Computed values

optB86b-vdW predicts that tetragonal AsCu2 [P4/nmm] has a volume of 14.2 Å³/atom. When it is measured, the volume is 14.21 Å³/atom (diffraction).

MACE-MPA-0 (machine-learned potential) gives Ga2Te5 [I4/m] a volume of 32.8 Å³/atom.

SevenNet-0 (machine-learned potential) gives orthorhombic Al3As5GaSc [Imm2] a volume of 24.5 Å³/atom.

r2SCAN meta-GGA predicts that monoclinic OS5SrTa2 [Cm] has a volume of 22.4 Å³/atom.